L10 NiPt, AFM, alternating (100) planes by r2SCAN => electronic density of states near the Fermi level (within about 0.4 eV) 1.258 states/eV per atom, maximum spin magnetic moment on a single atom 0.804 μB [experimental value: Ni0.5Pt0.5 (alloy, Fm-3m): ordered moment 0.28 μB (for Ni, magnetic diffuse neutron scattering)]